Simulation summary

Crystal	Space group	Case	Theory	Remark	Result	measured
tetragonal NaLiRaSnSe<sub>4</sub>	I-4, tetragonal	-	GGA-PBEsol	without LO-TO splitting	ω<sub>max</sub>(Γ) 337 cm-1	-
Li3Ti3Ir3SnSi2	Imm2	-	GGA-PBEsol	-	V/N 13.7 Å³ per atom	-
orthorhombic cesium platinum selenide Cs<sub>2</sub>Pt<sub>3</sub>Se<sub>4</sub>	Fmmm, orthorhombic	-	r2SCAN50	-	theoretical minimum direct band gap 4.969 eV	-
TaMoW2	P2/m	-	GGA-PBEsol	-	theoretical electronic band gap 0.00 eV	-
tetragonal Mg-Sc-Cu compound Mg<sub>2</sub>ScCu	P4mm, tetragonal	-	GGA-PBEsol	doubtful	mean carrier speed at the Fermi energy 5.327 10⁵ m/s	-
Ba2LuPO6	Fm-3m	-	MACE-MPA-0 (machine-learned potential)	-	K<sub>0</sub> 146 GPa	-
monoclinic hafnium titanium sulfide Hf<sub>2</sub>TiS<sub>6</sub>	C2/m, monoclinic	-	SOGGA11	doubtful: it includes the strain energy of another functional's geometry	enthalpy of formation -1.47 eV/atom	-
cubic Zr-Cu-Ga compound ZrCuGa	F-43m, cubic	-	GGA-PBEsol	-	isotropic Poisson ratio (VRH) 0.279; longitudinal wave velocity of the polycrystalline aggregate 5.419 km/s; S-wave velocity of the polycrystalline material 3.002 km/s; Debye temperature derived from elastic moduli 385.4 K	-
tetragonal hafnium vanadium nitride HfV<sub>2</sub>N	P4/nmm, tetragonal	-	GGA-PBEsol	-	density of electronic states g(E) within roughly 0.2 eV on either side of the Fermi level 0.809 states/eV per atom	-
trigonal strontium lanthanum aluminum silicide SrLaAl<sub>2</sub>Si<sub>2</sub>	P-3m1, trigonal	-	r²SCAN	-	density of electronic states g(E) within roughly 0.2 eV on either side of the Fermi level 0.373 states/eV per atom; Drude ħω_p (rms average over x, y and z) 3.156 eV; c-axis Drude plasma frequency 2.679 eV; direction-averaged resistivity scaling figure of merit (ρ<sub>0λ</sub>) 26.21 10⁻¹⁶ Ω m²; in-plane ρλ product 22.37 10⁻¹⁶ Ω m²; product of resistivity and electron mean free path along the c direction 39.90 10⁻¹⁶ Ω m²	-
tetragonal KHF<sub>2</sub>	-	-	PET-MAD-S 1.6 (machine-learned potential)	-	enthalpy of formation -2.44 eV/atom	formation enthalpy -219.98 kcal/mol (298 K)
AuMnS2	R-3m	-	TASK	-	net spin moment 0.93 μB per atom	-
LiMnBr4	I-4	-	DD-RSH-CAM	-	theoretical electronic band gap 2.52 eV	-
orthorhombic Ti-Mo compound TiMo<sub>3</sub>	Cmcm, orthorhombic	at the lattice parameters of TiV<sub>3</sub>	MS1	-	density of electronic states g(E) within roughly 0.2 eV on either side of the Fermi level 0.642 states/eV per atom	-
trigonal MgZn<sub>3</sub>Se<sub>2</sub>Te<sub>2</sub>	P3m1, trigonal	under 8 GPa pressure	GGA-PBEsol	-	V/N 23.2 Å³ per atom	-
CsHSe	P-1	-	GGA-PBEsol	-	low-frequency dielectric constant 6.7	-
cubic aluminum germanide Al<sub>3</sub>Ge	Pm-3m, cubic	-	PBEsol+D3(BJ)	-	V/N 16.1 Å³ per atom	-
Ca2MgSbAs	Cmc21	-	rev-vdW-DF2	doubtful: it includes the strain energy of another functional's geometry	enthalpy of formation -1.00 eV/atom	-
monoclinic Cs<sub>2</sub>HOCl	P2<sub>1</sub>/m, monoclinic	at the lattice parameters of Rb<sub>2</sub>HOCl	r2SCAN+D3(BJ)-ATM	-	low-frequency dielectric constant 6.0	-
rhombohedral lithium zinc nitride Li<sub>4</sub>ZnN<sub>2</sub>	R-3m, rhombohedral	-	GGA-PBEsol	-	enthalpy of formation -0.45 eV/atom	-
triclinic zinc cadmium aluminum selenide ZnCd<sub>2</sub>Al<sub>2</sub>Se<sub>6</sub>	P1, triclinic	-	SevenNet-0 (machine-learned potential)	-	enthalpy of formation -0.74 eV/atom	-
monoclinic Ba<sub>2</sub>BiTaO<sub>6</sub>	-	+1% strain applied along the [001] axis	optB86b-vdW	-	theoretical electronic band gap 2.46 eV	Ba2BiTaO6 (R-3): band gap 3.2 eV (film, 40 nm, optical absorption)
trigonal CsAg<sub>2</sub>ScP<sub>2</sub>O<sub>8</sub>	P-3m1, trigonal	-	r²SCAN	-	electron band mass 0.47 mₑ	-
cubic Nb-Mo compound NbMo<sub>2</sub>	Fd-3m, cubic	-	SevenNet-l3i5 (machine-learned potential)	-	Hill shear modulus 48.70 GPa; modulus of elasticity (Hill average) 137.1 GPa; elastic stiffness constant C<sub>11</sub> 310.1 GPa; elastic stiffness constant C<sub>12</sub> 214.7 GPa; elastic stiffness constant C<sub>44</sub> 49.40 GPa; isotropic Poisson ratio (VRH) 0.407	-
cubic magnesium cadmium sulfide MgCd<sub>3</sub>S<sub>4</sub>	P-43m, cubic	-2.4% biaxial strain in (001), no Poisson relaxation	PET-OMat-S (machine-learned potential)	-	lowest q = 0 optical phonon frequency ν<sub>opt</sub> (minus sign if imaginary) 49.49 cm-1	-
cubic rubidium potassium chloride RbKCl<sub>2</sub>	Fm-3m, cubic	-	DFT-LDA	-	V/N 25.7 Å³ per atom	-
trigonal titanium tin sulfide TiSnS<sub>4</sub>	P3m1, trigonal	-	r2SCAN+D3(BJ)	-	unit-cell parameter a 3.544 angstrom; cell parameter along the c axis 11.75 angstrom; crystal density 3.830 g/cm3; avg. NN distance r<sub>NN</sub> 2.493 angstrom; d<sub>min</sub>(S–first shell) 2.448 angstrom; distance from sulfur to the furthest atom in its first coordination sphere 2.538 angstrom	-
Zr2Ge	I4/mcm	-	HISS	-	density of electronic states g(E) within roughly 0.2 eV on either side of the Fermi level 0.385 states/eV per atom; Hill shear modulus 105.0 GPa; modulus of elasticity (Hill average) 250.7 GPa; elastic stiffness constant C<sub>11</sub> 266.9 GPa; elastic stiffness constant C<sub>12</sub> 70.79 GPa; elastic stiffness constant C<sub>13</sub> 70.21 GPa	-
tetragonal lead oxide PbO<sub>2</sub>	I4<sub>1</sub>/amd, tetragonal	-	SevenNet-l3i5 (machine-learned potential)	-	enthalpy of formation -0.77 eV/atom	PbO2 (P42/mnm): formation enthalpy -276.65 kJ/mol (298 K)
orthorhombic CuGeO<sub>3</sub>	-	-1% strain applied along the [010] axis	LDA+U	not the ground state	net spin moment 0.20 μB per atom	-
cubic yttrium indium oxide Y<sub>3</sub>InO	Pm-3m, cubic	at the lattice parameters of Y<sub>3</sub>AlO	HSE12s	-	density of electronic states g(E) within roughly 0.2 eV on either side of the Fermi level 0.437 states/eV per atom	-
orthorhombic indium gallium aluminum phosphide In<sub>2</sub>Ga<sub>4</sub>AlP<sub>7</sub>	Imm2, orthorhombic	+1% strain applied along the [100] axis	GGA-PBEsol	without LO-TO splitting	ω<sub>max</sub>(Γ) 439 cm-1	-